First-principles data

PBEsol gives Ti4Mn3Pd (P4/mmm) (uniaxially strained by -1.6% along [110]) a net spin moment of 0.05 Bohr magnetons per atom.
PBEsol gives Ti6Co5Ni (Immm) a net spin moment of 0.21 Bohr magnetons per atom.
vdW-DF2 gives V2S3Se (P3m1) (on the lattice of Cr2S3Se) a net spin moment of 0.30 Bohr magnetons per atom.
SOGGA gives VMo3S7Se (P3m1) (fixed TaMo3S7Se cell) a net spin moment of 0.06 Bohr magnetons per atom.
HSE06 predicts that CaGdSeS (P4mm) (remark: not the ground state) has a net spin moment of 1.81 Bohr magnetons per atom.
HSE06 gives MnB (Cmcm) (-1.6% biaxial strain in the (010) plane) a net spin moment of 1.22 Bohr magnetons per atom. When unstrained MnB (Cmcm) is measured, the saturation moment per atom is 0.77 μB (10 K, vibrating-sample magnetometry).
TASK gives LiCe2RuO6 (C2/m) a net spin moment of 0.10 Bohr magnetons per atom.
r2SCAN predicts that TiFe4In (F-43m) (+2.4% (111) biaxial strain) (remark: doubtful) has a net spin moment of 1.35 Bohr magnetons per atom.
r2SCAN gives MnFe4 (C2/m) (+3.6% (001) biaxial strain) a net spin moment of 2.76 Bohr magnetons per atom.
PBE predicts that Zr4Co3As6P2 (P-4m2) has a net spin moment of 0.11 Bohr magnetons per atom.
LDA predicts that Ta3Fe2Cu (P4/mmm) has a net spin moment of 0.26 Bohr magnetons per atom.
rev-vdW-DF2 gives Hf2MoSnTe6S2 (P2/m) a net spin moment of 0.13 Bohr magnetons per atom.
SCAN+rVV10 gives Ba3V2O7 (I4/mmm) (spins ferromagnetic) a net spin moment of 0.17 Bohr magnetons per atom.
OFR2 predicts that MnRh2WO8 (Cmmm) (-3.6% (100) biaxial strain, out-of-plane dimension fixed) has a net spin moment of 0.23 Bohr magnetons per atom.
WC gives Mg2V3O8 (C2/m) (+3% biaxial strain in the (001) plane, other dimensions held) a net spin moment of 0.08 Bohr magnetons per atom.
EV93 gives V3Fe2 (P4/mmm) a net spin moment of 0.23 Bohr magnetons per atom.
LDA predicts that Ni2Cu5 (R-3m) has a net spin moment of 0.11 Bohr magnetons per atom.
SCAN+rVV10 gives FeMn2Ni (P2/m) (fixed FePd2Ni cell) a net spin moment of 2.79 Bohr magnetons per atom.
LDA predicts that CrPt2In (P4/mmm) (+1.2% (001) biaxial strain) has a net spin moment of 0.00 Bohr magnetons per atom.
r2SCAN gives Rb2TiH5 (P4/mmm) a net spin moment of 0.12 Bohr magnetons per atom.
SCAN+rVV10 gives Co4Pd3Ir (Immm) a net spin moment of 1.17 Bohr magnetons per atom.
PBEsol predicts that Cu3Fe2Co (Pm) (at 4 GPa) has a net spin moment of 1.07 Bohr magnetons per atom.
HSE06 predicts that rhombohedral BiFeO3 (R3c) (-2% (11-20) biaxial strain) has a net spin moment of 0.00 Bohr magnetons per atom. Measurements on BiFeO3 (perovskite) find a saturation moment per atom of 0.01 μB (in a saturating field, 5 K, weak ferromagnetism of canted antiferromagnet, epitaxial film, SQUID magnetometry).
PBEsol gives Fe6Cu3PdNi2 (P4/mmm) (-0.75% biaxial strain in the (001) plane) a net spin moment of 1.45 Bohr magnetons per atom.